We ran GGA-PBEsol on tetragonal Al7AsSb6 (I-4m2) and found that its calculated minimum direct band gap is 0.891 eV. We ran PBEsol+DMFT on VTiMoS6 (P3m1) and found that its largest long-lived d-shell local moment in the paramagnetic state is 0.516 μ_B, its max. d-shell μ_inst is 1.823 μ_B and its quasiparticle mass enhancement is 1.478. When C4H6N6O3 (C2/c) (-1.2% biaxial strain in the (001) plane) is calculated with HSE06+D3, the a-axis lattice constant is 12.60 Å, the unit cell dimension b is 8.628 Å, the unit cell dimension c is 7.166 Å, the mass per unit volume is 1.696 g/cm3, the average distance from each atom to its closest neighbor is 1.144 Å and the shortest O–X distance (X in the first shell) is 0.993 Å. Measurements on C4H6N6O3 (C2/c) find a = 12.844, b = 8.919, c = 6.988 Å (100 K, X-ray diffraction, on the paper's own axes). When trigonal Hg2Cd6S7Se (P3m1) is calculated with GGA-PBEsol, the calculated energy band gap is 0.27 eV.